Calculated properties

According to MACE-MPA-0 (machine-learned potential), tantalum nitride (TaN) [I4_1md, No. 109] has a volume per atom of 10.9 Å^3/atom. As measured, TaN (P6/mmm) has a volume of 11.28 Å³/atom (diffraction).
According to PET-OMAD-S (machine-learned potential), barium bismuth antimonide (Ba4BiSb) [P4/mmm, No. 123] (2/2 superlattice) has a volume per atom of 42.2 Å^3/atom.
At the PBE+D3(BJ) level, WVS2Te2 [P3m1, No. 156] shows a volume per atom of 20.1 Å^3/atom.
At the LDA level, ideal beta-cristobalite SiO2 shows a volume per atom of 16.9 Å^3/atom. In the lab, it shows a volume of 15.04 Å³/atom (diffraction).
At the MS2 level, Sn2Pb2Se2TeS [P4/mmm, No. 123] (1/1 superlattice) shows a volume per atom of 28.2 Å^3/atom.
At the PET-MAD-S 1.6 (machine-learned potential) level, Ta2Ti2Si3Ge [Pmm2, No. 25] (2/2 superlattice) shows a volume per atom of 15.3 Å^3/atom.
At the optB88-vdW level, NbMoSe2S2 [Pm, No. 6] (2/2 superlattice) shows a volume per atom of 20.4 Å^3/atom.
At the GFN1-xTB (tight binding) level, tin germanide (SnGe) [R-3m, No. 166] shows a volume per atom of 28.6 Å^3/atom.